Calculated properties

Compound, Symmetry, Method, Remark, Volume [Å³ per atom], measured
intermetallic Ta2MnAu9, #123, HSE06 hybrid DFT, doubtful, 17.7, -
NiAs-type magnesium telluride, -, DFT (PBEsol), -, 25.8, MgTe (P63mc): volume 33.00 Å³/atom (diffraction)
beryllium cadmium mercury sulfide Be6CdHgS8, #216, MACE-MPA-0 (machine-learned potential), -, 17.1, -
In2Al4As3Sb3, #156, vdW-DF2, -, 31.0, -